Computed values

wurtzite CdTe [P63mc] by r2SCANh → calculated band gap Eg 1.6 eV [experiment: CdTe (P63mc): band gap = 1.47 eV (film, UV-Vis absorption)]
ZnCdCl₂Br₂ [Cm, No. 8], under biaxial strain of +3% in the (100) plane by PBE+D3(BJ) → reciprocal of the direction-averaged inverse hole effective mass 1.482 m0, total energy per atom referenced to zero strain 9.469 meV/atom, average in-plane normal stress (+ tensile, − compressive) 2.066 GPa
VNb₄C₅ [R3̄m, No. 166], under biaxial strain of +1% in the (112̄0) plane by PBEsol → mean density of states in a window of roughly ±0.2 eV centred on EF 0.428 states/eV per atom, total energy per atom referenced to zero strain 4.116 meV/atom, average in-plane normal stress (+ tensile, − compressive) 6.163 GPa
bcc Fe [Im-3m] by r2SCAN → stiffness matrix element C12 153.2 GPa, stiffness matrix element C44 103.0 GPa, highest spin moment of any atom 2.787 μ_B, Poisson's ratio (Hill) 0.330, speed of sound (longitudinal, polycrystalline) 5.835 km/s, vt (polycrystal) 2.941 km/s [experiment: C12 = 141 GPa (α, single crystal), C44 = 112 GPa (bcc, extrapolated to 0 K), ordered moment = 2.22 μB (bcc, for Fe, polarised neutron diffraction), Poisson's ratio = 0.291 (bcc), longitudinal speed of sound = 5.85 km/s (polycrystal, 293 K), transverse speed of sound = 3.24 km/s (polycrystal, 295 K)]
monoclinic Li2ZrO3 [C2/c], +3% biaxial strain in the (001) plane, other dimensions held by PBE (remark: doubtful) → reciprocal of the direction-averaged inverse hole effective mass 1.382 m0
Ti2W3Cu [C2] by LDA → atomic volume 15 Å³ per atom
Zn₂CdMgO₄ [P3m1, No. 156] by PBE → lattice parameter a 3.359 Å, cell parameter along the c axis 21.97 Å, ρ 5.127 g/cm³, average nearest-neighbor distance 2.029 Å
SbTaP₂Cl₂ [P6̄m2, No. 187], at the lattice parameters of SbTaAs₂Cl₂ by PBE+D3(BJ) → mean density of states in a window of roughly ±0.2 eV centred on EF 0.505 states/eV per atom
Pb₃S₂Te [I4/mmm, No. 139] by HSEsol → calculated minimum direct energy gap 0.327 eV
VTiHfN₃ [P3m1, No. 156] by PET-MAD-S 1.6 (machine-learned potential) (remark: without LO-TO splitting) → maximum zone-center phonon frequency (no LO-TO splitting) 589 1/cm
AlHfCaSrO₆ [F4̄3m, No. 216], under biaxial strain of -4.5% in the (001) plane by rVV10 → mean density of states in a window of roughly ±0.2 eV centred on EF 0.430 states/eV per atom, total energy per atom referenced to zero strain 59.05 meV/atom, average in-plane normal stress (+ tensile, − compressive) -17.98 GPa
HfMnCo [Imma] by r2SCAN (remark: not the ground state) → mean density of states in a window of roughly ±0.2 eV centred on EF 0.883 states/eV per atom, spin polarization near EF -6.94 %, highest spin moment of any atom 2.344 μ_B